Task: estimate the GGA-PBEsol result for LaNiAl2 (Cmmm) (-0.75% biaxial strain parallel to (001)).
Answer: atomic volume 19.6 A^3/atom

Task: estimate the PBE+rVV10L result for CrFeZnTl (P4mm) (remark: not the ground state).
Answer: atomic volume 15.8 A^3/atom

Task: estimate the MACE-MPA-0 (machine-learned potential) result for MgSnSb2 (Ima2).
Answer: atomic volume 27.8 A^3/atom

Task: estimate the PET-OMat-S (machine-learned potential) result for Ag3In4 (I4/mmm) (+1.5% biaxial strain parallel to (001)).
Answer: atomic volume 22.3 A^3/atom

Q: What does revPBE give for MgY2NiCd (Cmmm)?
A: The atomic volume is 24.0 A^3/atom.

Task: estimate the GGA-PBEsol result for alpha-sodium metavanadate (+1% biaxial strain parallel to (100)).
Answer: atomic volume 14.2 A^3/atom
Measurements on unstrained NaVO3 (Cc) find a volume of 13.74 Å³/atom (diffraction).

Q: What does MEAM (force field) give for rock-salt titanium nitride (at a pressure of 9 GPa)?
A: The atomic volume is 9.2 A^3/atom.
In experiments on TiN (Fm-3m) at ambient pressure, the volume is 9.49 Å³/atom (diffraction).

Q: What does GGA-PBEsol give for PbGe (F-43m) (-0.8% uniaxial strain along [111])?
A: The atomic volume is 31.2 A^3/atom.

Task: estimate the GGA-PBEsol result for CsRbLi4Cl6 (C2/m).
Answer: atomic volume 23.4 A^3/atom

Q: What does SevenNet-l3i5 (machine-learned potential) give for LuGe2TaO6 (P4/mmm)?
A: The atomic volume is 13.7 A^3/atom.

Task: estimate the GGA-PBEsol result for Ge4S2SeTe (Cm) (+3% axial strain in the [001] direction).
Answer: atomic volume 21.7 A^3/atom

Task: estimate the GGA-PBE result for PdAu3 (C2/m) (+1.6% biaxial strain parallel to (100)).
Answer: atomic volume 17.5 A^3/atom